Simulation summary

Mg4CdS4Te [I4/m] was studied in SG4, where its V/N equals 19.4 A^3/atom. Within PBEsol, IrY3 [Cmcm, orthorhombic] (4 GPa) is found to have a V/N of 24.4 A^3/atom. Within r2SCAN, TiZrThO6 [Cm, monoclinic] is found to have a V/N of 13.8 A^3/atom. ThCr2Si2-type Co2SmP2 (uniaxially strained by -0.8% along [001]) was studied in BEEF-vdW, where its V/N equals 14.8 A^3/atom. Within r2SCAN+SOC, PbAg4 [C2/m, monoclinic] (remark: doubtful: the cells may differ in a second way, such as a distortion that only some of them made, so their differences needn't come from the stated change) is found to have a V/N of 19.6 A^3/atom. ordered In0.6Al0.4P [R3m, rhombohedral] ((11-20) biaxial strain, ε = -1%) was studied in PBEsol, where its V/N equals 23.1 A^3/atom. PdTe5 [C2/m, monoclinic] was studied in PBEsol (remark: doubtful: it relaxed to a cell whose proportions differ from the given one's by over 8%), where its V/N equals 27.4 A^3/atom. Within PET-OMat-S (machine-learned potential), Ni5Ir2Fe3 [P3m1, trigonal] is found to have a V/N of 12.1 A^3/atom. HfZrSiP [P-6m2] was studied in PBEsol, where its V/N equals 18.4 A^3/atom. In the lab, C7H6N4S (P-1) shows a volume of 11.13 Å³/atom (100 K, diffraction). Within r2SCAN+D3(BJ), C7H6N4S [P-1, triclinic] is found to have a V/N of 10.6 A^3/atom. Pt4Ba2GeSb3 [P-4m2, tetragonal] ((110) biaxial strain, ε = +0.8%) was studied in r2SCAN, where its V/N equals 23.6 A^3/atom. Al3PAs2 [P-3m1, trigonal] was studied in HSE06, where its V/N equals 17.3 A^3/atom.